First-principles data

GaAl2Sb3 (Imm2, No. 44), uniaxial [010] strain of +1.5%
functional: GGA-PBEsol
atomic volume: 29.3 Å³ per atom

Bi3ZnN (Pm-3m, No. 221)
functional: PET-OMat-S (machine-learned potential)
single-crystal elastic constant C11: 126.3 GPa
single-crystal elastic constant C12: 34.09 GPa
single-crystal elastic constant C44: -12.16 GPa

Al7N2P3As2 (Imm2, No. 44), uniaxial [001] strain of +3%
functional: GGA-PBEsol
a-axis length: 3.679 Å
unit-cell edge length b: 3.681 Å
lattice parameter c: 36.57 Å
theoretical density: 3.083 g cm⁻³
average nearest-neighbor distance: 2.216 Å
minimum distance from N to its nearest neighbors: 2.026 Å

D03-type Cr3Al
functional: GGA-PBE
remark: doubtful
atomic volume: 12.9 Å³ per atom

LaCu2 (P6/mmm, No. 191), P = 1 GPa
functional: WC
calculated electronic band gap: 0.00 eV

TaNbAsP (Imm2, No. 44), P = 7.5 GPa
functional: GGA-PBE
atomic volume: 16.2 Å³ per atom

ZrTi4N5 (R-3m), +0.8% biaxial strain in the (0001) plane
functional: DFT-LDA
a-axis length: 3.027 Å
lattice parameter c: 36.59 Å
theoretical density: 6.052 g cm⁻³
average nearest-neighbor distance: 2.118 Å
minimum distance from Ti to its nearest neighbors: 2.102 Å
maximum first-shell Ti–neighbour separation r_max: 2.113 Å

Hf3ZrN4 (Cmmm)
functional: GGA-PBE
formation enthalpy: -1.76 eV per atom

ordered Mg0.5Zn0.5O (P-3m1, No. 164), uniaxial [11-20] strain of -1.2%
functional: HSE06@PBE
calculated minimum direct energy gap: 3.775 eV
lab value: Mg0.5Zn0.5O (alloy, P63mc): band gap = 4.5 eV (film)

B2NP (P-6m2, No. 187)
functional: DFT-LDA
lowest q = 0 optical phonon frequency ν_opt (minus sign if imaginary): -239.1 cm⁻¹

Pd2Ge (P63/mmc, No. 194), P = 6 GPa
functional: revPBE
N(E) within ~0.2 eV of EF: 0.520 states/eV per atom

EuRh6Si4 (P-6m2, No. 187)
functional: PBE+U
magnetic moment per atom: 0.63 Bohr magnetons per atom

GeBi2Te4, atomically thin sheet
functional: GGA-PBE
calculated electronic band gap: 0.99 eV

FePbGeTaO6 (F-43m)
functional: GGA-PBE
calculated electronic band gap: 0.24 eV

Hf4Nb2CN5 (P-3m1, No. 164)
functional: MS2
remark: doubtful: it includes the strain energy of another functional's geometry
formation enthalpy: -1.45 eV per atom

HfZrNbN3 (P-3m1, No. 164), biaxial ε∥ = +1.5%, (0001) plane
functional: GGA-PBEsol
strain component in the direction normal to (0001): -1.300 %

GaAl2As2Sb (P3m1)
functional: vdW-DF-cx
formation enthalpy: -0.30 eV per atom

Pb3ZrNb2O9 (Cmmm, No. 65), biaxial ε∥ = +0.8%, (001) plane
functional: PET-OMat-S (machine-learned potential)
total energy per atom referenced to zero strain: 1.859 meV/atom
average of the two in-plane principal stresses (tension taken as positive): 2.562 GPa

ordered AlAs0.5Sb0.5 (P3m1, No. 156), under uniaxial strain of +4.5% in the [1-100] direction, other dimensions fixed
functional: PET-OMat-S (machine-learned potential)
total energy per atom referenced to zero strain: 16.35 meV/atom
uniaxial stress (+ tensile, − compressive): 4.134 GPa

orthorhombic PtSi (Pnma), +2% uniaxial strain along [001]
functional: PET-OMat-S (machine-learned potential)
total energy per atom referenced to zero strain: 3.624 meV/atom
uniaxial stress (+ tensile, − compressive): 3.782 GPa

PdNi3GeSi3 (Pm, No. 6)
functional: SevenNet-l3i5 (machine-learned potential)
modulus of rigidity (Hill average): 40.74 GPa
Hill-averaged Young's modulus: 112.4 GPa

InSb (Pmmn, No. 59)
functional: DFT-LDA
N(E) within ~0.4 eV of EF: 0.451 states/eV per atom

IrRhCo2 (R-3m, No. 166)
functional: GGA-PBEsol
remark: doubtful
magnetic moment per atom: 0.98 Bohr magnetons per atom

WMoCo5Ir (Amm2, No. 38)
functional: GGA-PBEsol
atomic volume: 11.7 Å³ per atom